DFT results

Crystal, Symmetry, Case, expt., Functional, Remark, top zone-centre optical mode [cm⁻¹]
Al3P2As, Imm2, +2% uniaxial strain along [001], -, DFT-PBEsol, without LO-TO splitting, 427
Au2In, I4/mmm, on the lattice of Au2Al, -, MACE-MPA-0 (machine-learned potential), without LO-TO splitting, 171
hexagonal Cu₂InGaO₄, P6̄m2, -0.75% uniaxial strain along [0001], -, SevenNet-l3i5+D3(BJ) (machine-learned potential), without LO-TO splitting, 722
3R-InSe, -, +1% biaxial strain in the (0001) plane, "unstrained InSe (gamma (layered), R3m): highest zone-centre phonon = 227 cm⁻¹ (Raman)", rVV10, without LO-TO splitting, 207
orthorhombic MgCrF₄, Cmmm, -, -, MACE-MPA-0 (machine-learned potential), without LO-TO splitting, 473
rhombohedral InAlO₃, R3c, +2.25% biaxial strain in the (0001) plane, -, SevenNet-0 (machine-learned potential), without LO-TO splitting, 624
Pb3S2Se, Immm, +0.75% uniaxial strain along [100], -, DFT-PBEsol, without LO-TO splitting, 202
cubic WO₃, -, "-3% uniaxial strain along [110], other dimensions held", -, PET-OMAD-S (machine-learned potential), without LO-TO splitting, 670